Calculated properties

V2ZrH3 (Cc); r²SCAN; atomic volume: 9.6 Å^3/atom
TaMgN2 (R-3m); r²SCAN; atomic volume: 10.4 Å^3/atom
ZrInCl4F (Pmmn); r²SCAN+rVV10; atomic volume: 25.1 Å^3/atom
HgCaNa2 (P4mm); r²SCAN+rVV10; atomic volume: 31.4 Å^3/atom
Ta3Sn2InO10 (P4/mmm); r²SCAN; atomic volume: 14.6 Å^3/atom
ReRhAs2Te2 (P21); r²SCAN+rVV10; atomic volume: 20.3 Å^3/atom
MgLi2H4 (Pbam); r²SCAN; atomic volume: 9.4 Å^3/atom
SrSb2O8C2 (Ccc2); r²SCAN; atomic volume: 13.3 Å^3/atom
Mg2GaTaO6 (R3); r²SCAN; atomic volume: 10.5 Å^3/atom
Cs2SO4 (P-3m1); r²SCAN; atomic volume: 21.0 Å^3/atom [expt.: Cs2SO4 (Pnma): volume 20.13 Å³/atom (diffraction)]
CsTi2(PO3F)2(PO4)F2 (P2/c); r²SCAN; atomic volume: 15.9 Å^3/atom
AlBaSiH (P3m1); r²SCAN+rVV10; atomic volume: 21.0 Å^3/atom
AlNaBr4 (Cmcm); r²SCAN+rVV10; atomic volume: 32.2 Å^3/atom
SbSI (C2/m); r²SCAN+D4; atomic volume: 31.0 Å^3/atom [expt.: SbSI (Pnma): volume 29.73 Å³/atom (diffraction)]
defect chalcopyrite Al2ZnSe4; r²SCAN; atomic volume: 24.2 Å^3/atom [expt.: volume 23.58 Å³/atom (diffraction)]
AuLi7K2 (Amm2); r²SCAN; atomic volume: 29.1 Å^3/atom
CdS2C2N2 (C2/m); r²SCAN+D4; atomic volume: 19.0 Å^3/atom
NaThH4 (P4/mmm); r²SCAN; atomic volume: 13.4 Å^3/atom
TiZr2Pb3O9 (P3m1); HSE06; atomic volume: 13.8 Å^3/atom
Mg6NiGa2 (P-62m); GGA-PBE; atomic volume: 19.1 Å^3/atom
Sc2NH (R-3m); GGA-PBE; atomic volume: 11.8 Å^3/atom
LiAuS (Cmcm); r²SCAN+rVV10; atomic volume: 19.5 Å^3/atom [expt.: LiAuS (Fddd): volume 18.69 Å³/atom (153 K, diffraction)]
Mn3Pd3Si2As (P-62m); r²SCAN; atomic volume: 14.9 Å^3/atom
Ga6Ti2SiC (R-3m); GGA-PBEsol; atomic volume: 15.6 Å^3/atom